At the LDA level, TaWS4 in P-6m2 shows a density of states within about 0.2 eV of the Fermi level of 0.388 states/eV per atom.
According to SevenNet-l3i5 (machine-learned potential), magnesium copper cobalt oxide (MgCu2CoO4) in Pm has a volume of 12.0 Å³ per atom.
According to GGA-PBEsol, orthorhombic MgGeN2 in Pna2_1 has a hole mass (harmonic mean over directions) of 0.567 m_e.
Measurements on GaN (F-43m) find a band gap of 3.28 eV. According to HSE06, zinc-blende GaN in F-43m has a calculated band gap of 2.79 eV.
At the GGA-PBE level, Cd6S3Se2Te in P3m1 shows a lattice constant a of 4.324 Å, a lattice constant c of 21.24 Å, a density of 5.099 g/cm³, a mean distance to the nearest neighbour of 2.615 Å, a shortest distance from Se to its first shell of neighbours of 2.658 Å and a longest distance from Se to its first shell of neighbours of 2.687 Å.
According to r²SCAN, PbSi3C2Ge2 in P3m1 has a density of states within about 0.2 eV of the Fermi level of 0.191 states/eV per atom.
As measured, Nb3Pt (Pm-3n) has a volume of 16.96 Å³/atom (diffraction). According to LAK, A15 Nb3Pt in Pm-3n has a volume of 18.2 Å³ per atom.
As measured, AgZn (Pm-3m) has a C11 of 101.9 GPa (ultrasonic pulse-echo data of Matsuo 1980). At the GGA-PBE level, beta′-AgZn in Pm-3m shows a density of states within about 0.2 eV of the Fermi level of 0.252 states/eV per atom, a mean Fermi velocity of 14.05 10⁵ m/s, a shear modulus (Hill average) of 21.01 GPa, a Young's modulus (Hill average) of 58.43 GPa, an elastic constant C11 of 94.48 GPa and an elastic constant C12 of 86.63 GPa.
According to r²SCAN, TiCrCSi in R3m has a density of states within about 0.2 eV of the Fermi level of 0.918 states/eV per atom and a mean Fermi velocity of 2.396 10⁵ m/s.
At the GGA-PBEsol level, NaCuB2Te4 in I422 shows a density of 6.040 g/cm³, a mean distance to the nearest neighbour of 2.453 Å, a lattice constant a of 7.544 Å, a lattice constant c of 5.976 Å and a mean distance from the Cu site to its 10 nearest neighbours of 3.159 Å.
According to LDA, ordered In0.8Ga0.2As in I-4m2 has a volume of 26.5 Å³ per atom.
At the GGA-PBE level, WTiSi2 in Pmm2 shows a calculated band gap of 0.00 eV.
In experiments on NbOCl3 (P42/mnm) at ambient pressure, the density is 3.05 g/cm³. In experiments on NbOCl3 (tetragonal, P42/mnm) at ambient pressure, a = 10.87, c = 3.96 Å. According to r2SCAN+D3(BJ), NbOCl3 in P4_2/mnm (pressure: 1.5 GPa) has a lattice constant a of 10.57 Å, a lattice constant c of 3.780 Å, a density of 3.383 g/cm³ and a mean distance to the nearest neighbour of 2.180 Å.
According to GGA-PBE, Ge2Ga2O5 in P-3m1 has a hole mass (harmonic mean over directions) of 1.049 m_e.
According to PET-OMat-S (machine-learned potential), Ti3SiSe8 in C2/m ((100) biaxial strain, ε = -0.8%) has a volume of 21.6 Å³ per atom.
At the GGA-PBE level, ordered Cd0.5Zn0.5S in P-4m2 (uniaxial [100] strain of -4.5%, laterally clamped) shows an energy relative to the unstrained cell of 16.02 meV/atom and a uniaxial stress, positive in tension of -4.774 GPa.
At the r²SCAN level, hafnium zirconium titanium oxide (Hf2ZrTiO8) in Cm ((010) biaxial strain, ε = -1%) shows a mean electron effective mass of 1.11 electron masses.
According to AM05, the Ti-Nb-Ru compound Ti3Nb2Ru5 in P2/m has a calculated band gap of 0.00 eV.
According to HSE06@PBE, GeSnO2 in P4mm has a calculated smallest direct gap of 2.602 eV.
At the GGA-PBEsol level, yttrium rhenium oxide (Y3ReO8) in Cmcm shows a hole mass (harmonic mean over directions) of 2.565 m_e.
According to r²SCAN, the Hf-Zr-W-Mo compound HfZrW2Mo2 in Imm2 (pressure: 3 GPa) has a longest distance from W to its first shell of neighbours of 2.685 Å and a change in volume of -1.343 %.
According to GGA-PBEsol, marcasite-type NiSb2 has a density of states within about 0.2 eV of the Fermi level of 0.433 states/eV per atom.
At the MS2 level, the Ce-Au-Sn compound CeAuSn in P6_3mc shows a net magnetic moment of 0.33 μB per atom.
Experiment gives Hf0.5Ti0.5O2 (orthorhombic, Pbcn) an optical gap of 3.42 eV (nanostructure, nanocrystalline sputtered film, allowed indirect transition, optical transmission). According to r²SCAN, ordered Hf0.5Ti0.5O2 in Pmmm (uniaxial [100] strain of -3.6%, laterally clamped) has a calculated band gap of 2.38 eV.
At the PET-OMat-S (machine-learned potential) level, MgGa3 in Pm-3m (remark: without LO-TO splitting) shows a highest zone-center phonon frequency of 205 cm⁻¹.
According to r²SCAN, Rb2K2Co3O5 in P-1 has a net magnetic moment of 0.00 μB per atom.
At the r²SCAN level, cesium sodium indium chloride (Cs2NaInCl6) in P4/mmm (pressure: 8 GPa) (remark: doubtful) shows a hole mass (harmonic mean over directions) of 1.744 m_e.
At the LDA level, CdZnTe2 in P3m1 (+3% biaxial strain in the (0001) plane) shows a lowest optical phonon at the zone centre (negative if imaginary) of 35.46 cm⁻¹.
At the LDA level, tungsten titanium oxide (WTiO4) in Cmmm (uniaxial strain ε = +2.25% along [001]) shows a volume of 10.6 Å³ per atom.
At the PET-MAD-S 1.6 (machine-learned potential) level, rubidium lithium tantalum oxide (RbLiTa2O6) in Amm2 ((001) biaxial strain, ε = -3%) shows a volume of 12.3 Å³ per atom.
According to PBE0, ordered MgS0.5Se0.5 in P3m1 has a calculated smallest direct gap of 4.571 eV.
According to PET-OMat-S (machine-learned potential), the Mn-Co-Pt-Ni compound MnCoPtNi in Pmmm has a formation energy of -0.17 eV per atom.